{"formula": "Cr5Co10In4Bi", "sg": "R-3m", "xc": "DFT (PBE)", "lattice constant a [Å]": 4.249, "lattice constant c [Å]": 52.10}
{"formula": "Cu3S2Se", "sg": "P-6m2", "case": "-3% (0001) biaxial strain", "xc": "DFT (PBEsol)", "lattice constant a [Å]": 3.687, "lattice constant c [Å]": 16.86, "density [g/cm³]": 5.585, "mean distance to the nearest neighbour [Å]": 2.206, "shortest distance from Cu to its first shell of neighbours [Å]": 2.129, "longest distance from Cu to its first shell of neighbours [Å]": 2.316}
{"formula": "PtSr2O2S2", "sg": "Imm2", "xc": "DFT (PBE)", "lattice constant a [Å]": 4.126, "lattice constant b [Å]": 4.607, "lattice constant c [Å]": 14.16, "density [g/cm³]": 5.758, "mean distance to the nearest neighbour [Å]": 2.283, "shortest distance from O to its first shell of neighbours [Å]": 2.039}
{"formula": "Ta2Se8I", "sg": "I422", "case": "-1.6% (001) biaxial strain", "xc": "DFT (PBE)", "lattice constant a [Å]": 9.612, "lattice constant c [Å]": 13.00, "density [g/cm³]": 6.198, "mean distance to the nearest neighbour [Å]": 2.540, "shortest distance from I to its first shell of neighbours [Å]": 3.246, "longest distance from I to its first shell of neighbours [Å]": 3.246, "experiment": "unstrained Ta2Se8I (I422): a = 9.555, c = 12.797 Å (powder X-ray diffraction)"}
{"formula": "In2Ni3Cu3Sb2", "sg": "Pmm2", "case": "-3.6% (001) biaxial strain", "xc": "DFT (PBEsol)", "lattice constant a [Å]": 4.029, "lattice constant b [Å]": 5.029, "lattice constant c [Å]": 7.619, "density [g/cm³]": 9.034, "mean distance to the nearest neighbour [Å]": 2.456, "shortest distance from In to its first shell of neighbours [Å]": 2.514}
{"formula": "Cu2CoMo", "sg": "Amm2", "case": "ε_[100] = +1%, uniaxial", "xc": "DFT (PBE)", "lattice constant a [Å]": 4.337, "lattice constant b [Å]": 5.130, "lattice constant c [Å]": 9.119, "density [g/cm³]": 9.232, "mean distance to the nearest neighbour [Å]": 2.535, "shortest distance from Co to its first shell of neighbours [Å]": 2.565}
{"formula": "Sn2AuCu5", "sg": "Amm2", "xc": "DFT (PBEsol)", "lattice constant a [Å]": 4.281, "lattice constant b [Å]": 5.692, "lattice constant c [Å]": 9.687, "density [g/cm³]": 10.58, "mean distance to the nearest neighbour [Å]": 2.632}
{"formula": "Ta3SbO10", "sg": "Pm", "case": "ε_[100] = -0.8%, uniaxial", "xc": "DFT (PBEsol)", "lattice constant a [Å]": 5.242, "lattice constant b [Å]": 3.536, "lattice constant c [Å]": 12.45, "density [g/cm³]": 5.934, "mean distance to the nearest neighbour [Å]": 1.880, "shortest distance from O to its first shell of neighbours [Å]": 1.823}
{"formula": "Pt4S3Se5", "sg": "P3m1", "xc": "r2SCAN+D3(BJ)", "lattice constant a [Å]": 3.657, "lattice constant c [Å]": 20.89, "density [g/cm³]": 8.725, "mean distance to the nearest neighbour [Å]": 2.463, "shortest distance from Se to its first shell of neighbours [Å]": 2.488, "longest distance from Se to its first shell of neighbours [Å]": 2.499}
{"formula": "t-ZrO2", "case": "at 7.5 GPa", "xc": "DFT (PBEsol)", "lattice constant a [Å]": 3.542, "lattice constant c [Å]": 5.079, "density [g/cm³]": 6.423, "mean distance to the nearest neighbour [Å]": 2.066, "shortest distance from Zr to its first shell of neighbours [Å]": 2.066, "longest distance from Zr to its first shell of neighbours [Å]": 2.066, "experiment": "ZrO2 (tetragonal, P42/nmc) at ambient pressure: a = 5.11 Å (face-centred fluorite-type cell), density = 6045 kg/m³, or 6.045 g/cm³"}
{"formula": "Mn3NdLi2", "sg": "P6/mmm", "xc": "DFT (PBE)", "lattice constant a [Å]": 8.983, "lattice constant c [Å]": 4.562}
{"formula": "ZrTi3Si4", "sg": "Pm", "xc": "DFT (PBE)", "lattice constant a [Å]": 5.099, "lattice constant b [Å]": 3.687, "lattice constant c [Å]": 6.675, "density [g/cm³]": 4.594, "mean distance to the nearest neighbour [Å]": 2.518, "β of the conventional cell [°]": 90.61}